At the PET-OMat-S (machine-learned potential) level, NaFeMnO₄ (Imma) shows a volume of 11.6 Å³ per atom.
At the rigid-ion Morse (force field) level, MgZnO₂ (R3̄m) (+2% biaxial strain in the (0001) plane) shows a volume of 9.5 Å³ per atom.
At the PET-OMAD-S (machine-learned potential) level, h-TiAl₂ (+1% uniaxial strain along [010]) shows a volume of 15.6 Å³ per atom. In experiments on unstrained TiAl2 (Cmmm), the volume is 16.09 Å³/atom (diffraction).
At the PET-MAD-S 1.6 (machine-learned potential) level, calcite-type GaBO₃ (R3̄c) (+3% biaxial strain in the (10-10) plane) shows a volume of 9.0 Å³ per atom. Experimentally, unstrained GaBO3 (R-3c) has a volume of 8.53 Å³/atom (100 K, diffraction).
According to MACE-MPA-0 (machine-learned potential), Cr₂SeTe (Pmn2₁) (+0.8% uniaxial strain along [100]) (remark: doubtful) has a volume of 21.4 Å³ per atom.
At the SevenNet-0 (machine-learned potential) level, K₂TaNbS₆ (Pmm2) (remark: doubtful: it relaxed to a cell whose proportions differ from the given one's by over 8%) shows a volume of 26.9 Å³ per atom.
According to PBE, Ag₃Zn₃Ga₂ (P6̄m2) has a volume of 16.4 Å³ per atom.
At the r2SCAN level, In₃P₂As (Pmm2) shows a volume of 26.6 Å³ per atom.
According to revPBE, Pt₃NiGe₂Si₂ (Pm) (-2.4% uniaxial strain along [001]) has a volume of 15.6 Å³ per atom.
According to LDA, Ag₅InSnSb (Pmm2) (+1.5% biaxial strain in the (001) plane) has a volume of 19.0 Å³ per atom.
At the r2SCAN level, ZrN (P63/mmc) (-2% uniaxial strain along [1-100]) shows a volume of 11.9 Å³ per atom. Experimentally, unstrained ZrN (Fm-3m) has a volume of 11.99 Å³/atom (diffraction).
At the r2SCAN+D3(BJ) level, InP (-1% uniaxial strain along [110]) shows a volume of 25.2 Å³ per atom. In experiments on unstrained InP (F-43m), the volume is 25.41 Å³/atom (diffraction).
According to PBE, KAgBrI (R3m) has a volume of 33.8 Å³ per atom.
According to PBE, Heusler VMn₂Al (remark: doubtful) has a volume of 12.3 Å³ per atom.
According to LDA, CdSnO₂ (P4mm) has a volume of 16.2 Å³ per atom.
At the PBEsol level, HfSnSi₂O₈ (Pm) (+3% biaxial strain in the (001) plane) shows a volume of 10.3 Å³ per atom.
According to r2SCAN, InGaAl2As2Sb2 (Pm) (+2.4% biaxial strain in the (001) plane) has a volume of 28.4 Å³ per atom.
At the PET-OMAD-S+D3(BJ) (machine-learned potential) level, cubic perovskite SrZrO₃ (at 3 GPa) shows a volume of 13.6 Å³ per atom. In experiments on SrZrO3 (Pnma) at ambient pressure, the volume is 13.79 Å³/atom (diffraction).
According to PET-MAD-S 1.6 (machine-learned potential), Nb2O2F3 (C2/c) (+3% biaxial strain in the (001) plane) has a volume of 13.2 Å³ per atom. Experiment gives unstrained Nb2O2F3 (C2/c) a volume of 12.79 Å³/atom (296 K, diffraction).
According to PBEsol+D3(BJ), CsLiSnN₂ (P4̄m2) (+1% biaxial strain in the (001) plane) has a volume of 18.6 Å³ per atom.
According to PET-OMAD-S (machine-learned potential), Y₃AlO₆ (Cm) (-2.4% biaxial strain in the (001) plane) has a volume of 13.4 Å³ per atom.
At the r2SCAN level, Mo shows a volume of 15.7 Å³ per atom. Measurements on it find a volume of 15.59 Å³/atom (diffraction).
According to r2SCAN, Al₅PAs₃Sb (Cm) has a volume of 23.6 Å³ per atom.
According to GFN1-xTB (tight binding), WMo₃S₄Se₄ (Pm) (-1% biaxial strain in the (001) plane) (remark: doubtful: it relaxed to a cell whose proportions differ from the given one's by over 8%) has a volume of 18.3 Å³ per atom.
At the PBEsol level, β-quartz SiO₂ (-1.5% biaxial strain in the (0001) plane) shows a volume of 13.7 Å³ per atom. In experiments on unstrained SiO2 (P6222), the volume is 13.23 Å³/atom (diffraction).
At the PET-MAD-S 1.6 (machine-learned potential) level, Na₈Li₃InPb₄ (P6̄m2) shows a volume of 28.6 Å³ per atom.
At the PET-OMat-S (machine-learned potential) level, spinel Co₃O₄ (-4.5% biaxial strain in the (001) plane) shows a volume of 9.2 Å³ per atom. Measurements on unstrained Co3O4 (Fd-3m) find a volume of 9.43 Å³/atom (296 K, diffraction).
According to r2SCAN, Ni₄GeSn (P6̄m2) (at 5 GPa) has a volume of 12.3 Å³ per atom.
According to PBE, Mn2AlB2 MAB phase (Cmmm) (-2.4% uniaxial strain along [100]) has a volume of 9.0 Å³ per atom. In experiments on unstrained Mn2AlB2 (Cmmm), the volume is 9.35 Å³/atom (diffraction).
According to PET-OMAD-S (machine-learned potential), Mn3Ir (P63/mmc) (+0.8% biaxial strain in the (10-10) plane) has a volume of 11.4 Å³ per atom.
At the MACE-MPA-0 (machine-learned potential) level, CuAl₂O₄ spinel shows a volume of 9.7 Å³ per atom. Experiment gives CuAl2O4 (Fd-3m) a volume of 9.40 Å³/atom (diffraction).
According to PET-OMat-S+D3(BJ) (machine-learned potential), YGdO₃ (P3m1) has a volume of 13.8 Å³ per atom.